According to rVV10, a neutral S-on-Pt antisite (site 3 of 5) in Pt5S5Se3Te2 (P3m1) (45-atom cell) has a density of states within about 0.4 eV of the Fermi level of 0.313 states/eV per atom.
According to r2SCAN+SOC, the (11-20) surface of W2Al (P-3m1) (8.9 Å film) has a surface energy of 2.69 J/m².
According to GGA-PBEsol, a Ga dopant on an In site (6-fold site) in In4PdLa (P2_1/m) (1 in 16) has a substitution energy of 0.21 eV.
At the HSEsol level, a (010) film of AuAg4Sn (about 9 Å thick (on the ordered crystal's own axes), with Ga for the outermost Sn) (remark: doubtful) shows a density of states within about 0.2 eV of the Fermi level of 0.318 states/eV per atom.
According to HSE, a Sb dopant on a Cd site (site 1 of 3) in HgCd3Se3Te (P3m1) (8.33% Sb) has a computed widest gap near the Fermi level of 0.611 eV and a computed gap between filled and empty levels of 0.000 eV.
At the HSE level, the (010) surface of MgCdZn3Te5 (Cm) (4.4 Å film) shows a mean distance to the nearest neighbour of 2.616 Å, a distance between the film's outermost nuclei of 2.993 Å and a shortest distance between two atoms of 2.573 Å.
At the HSE level, AlInAsSb (Pmmn) shows a computed band gap of 0.00 eV.
According to BEEF-vdW, an As dopant on a Te site in AuKTe2 (P4/mbm) (1 in 16) has a net spin moment of the cell of 0.999 μB and a largest spin moment on one atom of 0.318 μB.
At the r²SCAN level, Ge7Si5C2 (R3m) shows a density of states within about 0.4 eV of the Fermi level of 0.073 states/eV per atom.
According to HSE06+D3(BJ), the neutral In self-interstitial in In2TeSe (P-3m1) (32-atom cell) has a computed widest gap near the Fermi level of 0.849 eV and a computed gap between filled and empty levels of 0.000 eV.
According to r²SCAN, Nb2TiMoC4 (I-4m2) has a lattice constant a of 4.414 Å, a lattice constant c of 8.814 Å, a density of 7.304 g/cm³, a mean distance to the nearest neighbour of 2.189 Å and a shortest distance between two atoms of 2.169 Å.
At the r²SCAN level, the (110) surface plane of Mo3Nb2Ta (P4/mmm) (4.5 Å film) shows a work function of 4.49 eV.
At the MACE-MPA-0+D3(BJ) (machine-learned potential) level, the (010) surface plane of SnZnO3 (Pnc2) (7.8 Å film) shows a surface energy of 1.45 J/m².
According to GGA-PBEsol, a Nb dopant on a Ta site in M-type TaGdO4 (C2/c) (1 in 4) has a lattice constant a of 7.005 Å, a lattice constant b of 11.02 Å, a lattice constant c of 5.068 Å, a mean distance from the doped site to its 4 nearest neighbours of 1.897 Å and a change in volume per atom of 0.018 %.
At the HSE12s level, a neutral missing As atom (site 2 of 2) in In5N2As2Sb (Cm) (30-atom cell) shows a density of states within about 0.4 eV of the Fermi level of 0.094 states/eV per atom.
At the HSE level, the (001) surface plane of tolovkite (IrSbS) (12.1 Å film) shows a surface energy of 1.31 J/m².
At the HSE level, Rh26Zr (Fm-3m) shows a density of states within about 0.4 eV of the Fermi level of 0.913 states/eV per atom.
At the GGA-PBEsol level, the (001) surface of HfGe (Fm-3m) (21.5 Å film) shows a computed band gap of 0.00 eV. Experiment gives bulk HfGe (Pnma) a band gap of 0 eV (metallic, no gap).
At the N12 level, Ag substituting for Cu (4-fold site) in MgCu5O8 (I-4m2) (1 in 10) (remark: not the ground state) shows a density of states within about 0.4 eV of the Fermi level of 1.054 states/eV per atom, a net spin moment of the cell of 0.001 μB and a largest spin moment on one atom of 0.000 μB.
According to GGA-PBEsol, a Ga dopant on a Mg site in wurtzite MgSe (P6_3mc) (1 in 24) (remark: doubtful: the moment doesn't fit the electron count, so bands are partly filled on this k-mesh) has a computed widest gap near the Fermi level of 1.981 eV and a computed gap between filled and empty levels of 0.000 eV. Experiment gives undoped MgSe (zinc blende, F-43m) a band gap of 4.05 eV (300 K).
According to GGA-PBEsol, the (110) surface plane of Ni3Co2Fe3 (P4mm) (8.6 Å film) has a magnetic moment of 1.66 μB per atom.
According to PBEsol+U, a Ti dopant on a Cd site in greenockite (CdS) (25% Ti) (remark: doubtful: the cell isn't fully relaxed) has a net spin moment of the cell of 1.959 μB and a largest spin moment on one atom of 1.504 μB.
According to SCAN+rVV10, Se substituting for Te in Bi2O2Te (I4/mmm) (1 in 5) (remark: doubtful: it includes the strain energy of another functional's geometry) has a substitution energy of -0.40 eV.
According to GGA-PBEsol, K2Pd3Se4 (Fmmm) has a lowest optical phonon at the zone centre (negative if imaginary) of 68.26 cm⁻¹.